CsCl-type LaAg / HSE06+D3 / volume: 26.3 Å³/atom; vs measured: volume = 26.58 Å³/atom (diffraction)